compound, space group, method, remark, maximum site-projected spin moment [μB], experiment
HfNbTi2O8, P422, AM05, -, 0.548, -
Ba2MnMoO6, No. 139, PBE, "doubtful: the moment doesn't fit the electron count, so bands are partly filled on this k-mesh", 4.272, "Ba2MnMoO6 (cubic rock-salt-ordered double perovskite, Fm-3m): ordered moment = 4.04 μB (powder, for Mn, neutron diffraction)"
spinel CdFe2O4, Fd-3m, SCAN, -, 4.162, -
Ge18Si23P, Cm, r2SCANh, doubtful, 0.015, -